Calculated properties

Cs<sub>2</sub>LiScI<sub>6</sub> in P-3m1, #164 / r2SCAN+rVV10 shifted to the HSE06 gap / RI (long-wavelength limit) 1.99 / ion-clamped dielectric constant 3.98 / refractive index at 589 nm 2.08 / birefringence Δn at long wavelengths 0.006 / refractive-index anisotropy at 589 nm 0.011 / Abbe number 14
Ca<sub>2</sub>MnAs<sub>2</sub> in Ibam, #72 / r²SCAN / heat of formation -1.2 eV atom⁻¹
hexagonal DyNi2Ga3 in P6/mmm / r²SCAN (remark: metallic, and in good metals electrons carry most of the heat) / bulk modulus divided by modulus of rigidity 2.09 / longitudinal elastic wave velocity (v<sub>l</sub>) 4.86 km/s / shear-wave speed c<sub>s</sub> 2.62 km/s / Debye-averaged speed of sound 2.93 km/s / characteristic Debye temperature Θ 351 K / glass limit of κ<sub>lat</sub> 0.91 W m-1 K-1
YbY2S4 in I-42d / r²SCAN / average Bader charge of Yb 1.57 e / average Bader charge of Y 2.00 e / average Bader charge of S -1.39 e
Cs<sub>2</sub>SiSeS<sub>2</sub> in C2/m, #12 / r2SCAN+rVV10 / m*<sub>h</sub>,b 1.9 m_e / m* of holes at 14° from the c-axis 4.1 m_e / hole effective mass at 14° from the normal to the bc plane 8.2 m_e
BaSr4Ca3 in P4/nmm / r²SCAN / average Bader volume of Ba 48.6 Å³ / average Bader volume of Sr 45.7 Å³ / average Bader volume of Ca 62.1 Å³
Sr7Sb3N2 in I4/mmm / r2SCAN+rVV10 / N_4d(E<sub>F</sub>) of Sr in states/(eV·Sr atom) 0.11 / N_5s(E<sub>F</sub>) of Sb in states/(eV·Sb atom) 0.002 / N_5p(E<sub>F</sub>) of Sb in states/(eV·Sb atom) 0.43 / N_2p(E<sub>F</sub>) of N in states/(eV·N atom) 1.06
TlPaI<sub>6</sub> in C2/m, #12 / r2SCAN+rVV10 / 5p orbital population per I atom (occupied states) 5.1 / VBM-referenced center of mass of the occupied I 5p partial DOS -1.42 eV
C<sub>9</sub>H<sub>3</sub>Cl<sub>2</sub>NO<sub>2</sub>S in C2/c, #15 / r2SCAN+rVV10 / V/N 13 Å³ per atom; vs experimental value: volume = 13.11 Å³/atom (120 K, diffraction)
LaRhCuP<sub>2</sub> in I-4m2, #119 / r²SCAN / reflectance at a wavelength of 450 nm 44 % / reflectance at a wavelength of 550 nm 51 % / reflectance at a wavelength of 633 nm 52 % / reflectance at a wavelength of 650 nm 52 %
monoclinic Nd<sub>4</sub>Al<sub>2</sub>O<sub>9</sub> / r²SCAN / elastic constant C<sub>44</sub> 66.5 GPa / elastic constant C<sub>55</sub> 60.1 GPa / elastic constant C<sub>66</sub> 68.6 GPa / elastic constant C<sub>15</sub> 3.2 GPa / elastic constant C<sub>25</sub> -3.0 GPa / elastic constant C<sub>35</sub> 2.3 GPa
gallium selenite in P6<sub>3</sub>/m, #176 / r2SCAN shifted to the HSE06 gap / RI (long-wavelength limit) 1.70 / ion-clamped dielectric constant 2.88 / refractive index at 589 nm 1.72 / birefringence Δn at long wavelengths 0.090 / refractive-index anisotropy at 589 nm 0.096 / Abbe number 39